First-principles data

| Formula | Space group | Functional | Calculated Eg [eV] | expt. |
|---|---|---|---|---|
| LiClO4·3H2O | P63mc | DD-r2SCANH | 10.83 | - |
| tetragonal Sc₄IrB₂As | I4/mcm, #140 | r2SCAN meta-GGA | 0.00 | - |
| tetragonal CsOsTeO₆ | P4₁22, #91 | HSE06+D3 | 1.95 | - |
| orthorhombic CsBrCl₂ | Pnma, #62 | r2SCAN+rVV10 | 2.91 | - |
| trigonal Li₂HfAs₂ | P3̄m1, #164 | r2SCAN+rVV10 | 0.00 | - |
| cubic TiNb | Fd3̄m, #227 | DFT (PBE) | 0.00 | - |
| monoclinic Na₂Li₂TeO₅ | C2/m, #12 | HSE06 hybrid DFT | 4.23 | - |
| rhombohedral GdHfTa₃C₅ | R3m, #160 | r2SCAN meta-GGA | 0.00 | - |
| Cs2KAs | P4/nmm | HSE06 hybrid DFT | 1.58 | - |
| monoclinic Ba₃Co₂FeO₈ | P2₁/m, #11 | r2SCAN+U | 0.96 | - |
| KBi | P21/c | HSE06 hybrid DFT | 0.81 | - |
| orthorhombic Ca₂CdAs₂ | Cmc2₁, #36 | HSE06 hybrid DFT | 1.58 | band gap = 1.0 eV (UV/vis absorption) |
| tetragonal BaSr₂Cl₆ | I4/mmm, #139 | r2SCAN meta-GGA | 5.79 | - |
| PtRh2O4 | Fmmm | r2SCAN meta-GGA | 0.00 | - |
| BiIrF6 | R-3 | r2SCAN meta-GGA | 2.00 | - |
| tetragonal NaAcS₂ | I4₁/amd, #141 | HSEsol | 3.51 | - |